Calculated properties

LiIn5S4Se4 in P-42m, uniaxial strain ∥ [110]: +1% by PET-OMAD-S (machine-learned potential) -> strain energy per atom 0.460 meV/atom, uniaxial stress σ (positive in tension) 0.555 GPa
Ta2Ir in I4/mmm, uniaxial strain ∥ [001]: -1% by MS2 -> mean atomic volume 16.4 Å³/atom
Cu2InSeS2 in Cc by r2SCAN meta-GGA -> lattice parameter along the a axis 6.778 Å, lattice parameter b 11.66 Å, lattice constant c 6.743 Å, density 5.116 g/cm^3, mean distance to the closest neighbouring atom 2.324 Å, β (conventional cell) 110.3 deg
Ge4S5Te3 in P3m1 by rev-vdW-DF2 -> near-Fermi-level density of states (DOS, window half-width ≈ 0.4 eV) 0.388 states/eV per atom
Co3AgAl4 in Im-3m by MACE-MPA-0 (machine-learned potential) -> ΔEf -0.36 eV atom⁻¹
Mg3NbN3 in Cmcm by r2SCAN meta-GGA -> lowest zone-centre optic mode frequency (negative when imaginary) 21.79 1/cm
TaW2B4 in Immm by EV93 -> reflectivity at 589 nm 68.44 %, refractive index at a wavelength of 589 nm 2.701, extinction coefficient κ (λ = 589 nm) 4.531, refractive index at a wavelength of 193 nm 2.202, extinction coefficient κ (λ = 193 nm) 2.219
Ir3Co4 in R3m, uniaxial strain ∥ [1-100]: +2% by r2SCAN meta-GGA -> near-Fermi-level density of states (DOS, window half-width ≈ 0.2 eV) 0.953 states/eV per atom, spin polarization ratio near the Fermi energy -41.22 %, largest atomic spin magnetic moment 2.034 Bohr magnetons
ScPt5Sb in P4/mmm by MS-PBEl (remark: doubtful: it includes the strain energy of another functional's geometry) -> ΔEf -0.79 eV atom⁻¹
D03 Ni3Sn, under 8 GPa by v2-sregTM -> near-Fermi-level density of states (DOS, window half-width ≈ 0.2 eV) 0.664 states/eV per atom, average vF 4.873 10⁵ m/s
2H-gallium antimonide by PET-MAD-S 1.6 (machine-learned potential) -> bulk modulus B 49 GPa; vs observed: GaSb (zincblende, F-43m): bulk modulus 57 GPa
C4H12Br4CuN2 in C2/c by r²SCAN+D3(BJ) -> mean atomic volume 12.0 Å³/atom
Sn3HfSSe7 in Cm by HISS -> calculated minimum direct band gap 1.199 eV
Sc2Y2GaN5 in R-3m by HSE06 hybrid DFT -> bulk modulus B 196 GPa
titanium tritelluride in P4/mmm by SCAN+rVV10 (remark: doubtful) -> average vF 8.364 10⁵ m/s
Ca3CoO in Pm-3m, spins up-up-down by r2SCAN meta-GGA (remark: doubtful) -> total energy relative to the calculation initialised with parallel magnetic moments 58.66 meV per Co atom
NiPt3Si8 in Pm-3m, under biaxial strain of +2.4% in the (110) plane by HSE06 hybrid DFT -> near-Fermi-level density of states (DOS, window half-width ≈ 0.4 eV) 0.236 states/eV per atom
HfGaS2 in R-3m by DFT (PBEsol) -> ΔEf -1.06 eV atom⁻¹
In6N5As in P31m, -2.4% strain along [11-20], no Poisson relaxation by DFT (PBEsol) -> strain energy per atom 5.817 meV/atom, uniaxial stress σ (positive in tension) -4.402 GPa
Pb2Sb2S3Po2 in P-3m1 by PET-MAD-S 1.6 (machine-learned potential) (remark: doubtful: it includes the strain energy of another functional's geometry) -> ΔEf -0.36 eV atom⁻¹
As2S2Se in R3m, under biaxial strain of -0.5% in the (0001) plane by HLE17 -> CBM effective mass 0.23 m_e
U2Fe3Al in P63/mmc by SevenNet-0 (machine-learned potential) (remark: doubtful: it relaxed to a cell whose proportions differ from the given one's by over 8%) -> modulus of rigidity (Hill average) 19.21 GPa, VRH Young's modulus 53.81 GPa, C11 98.68 GPa, C12 56.44 GPa, C13 139.6 GPa, C33 329.8 GPa
Pb2Cu2ZnO2S2 in I4/mmm by LDA+U -> mean atomic volume 14.6 Å³/atom
Pb2Cd3S3Se2 in R3m by r2SCAN meta-GGA -> mean atomic volume 30.5 Å³/atom
boron nitride in Fmm2, under +3% shear between [100] and [010] by N12-SX -> hole effective mass (harmonic mean over directions) 0.902 m_e
Pd2Al3 in P63/mmc by PET-OMAD-S (machine-learned potential) (remark: doubtful: the cell is unstable against strain in DFT) -> C11 100.3 GPa, C12 128.4 GPa, C13 100.6 GPa, C33 182.5 GPa, C44 60.87 GPa
C2H8N6NiS2 in P21/c by rVV10 -> CBM effective mass 2.54 m_e
BaSrPt2Ga3 in Cm by SOGGA (remark: doubtful: it includes the strain energy of another functional's geometry) -> ΔEf -0.70 eV atom⁻¹
Cr8Ru in I4/mmm, under biaxial strain of -3% in the (001) plane by r2SCAN meta-GGA -> near-Fermi-level density of states (DOS, window half-width ≈ 0.2 eV) 0.887 states/eV per atom, strain energy per atom 40.98 meV/atom, mean biaxial stress (tension positive) -19.70 GPa
Mg2Pd2Ga3 in C2/m by DFT (PBEsol) -> ΔEf -0.55 eV atom⁻¹
La6ZnCuAl6Si4 in P-62m by PET-MAD-S 1.6 (machine-learned potential) -> modulus of rigidity (Hill average) 22.73 GPa, VRH Young's modulus 61.06 GPa, C11 73.43 GPa, C12 55.49 GPa, C13 55.22 GPa, C33 119.0 GPa
tetragonal silver gallium sulfide, uniaxial strain ∥ [100]: +1% by r2SCAN meta-GGA -> mean atomic volume 21.5 Å³/atom; vs observed: unstrained AgGaS2 (I-42d): volume 21.30 Å³/atom (diffraction)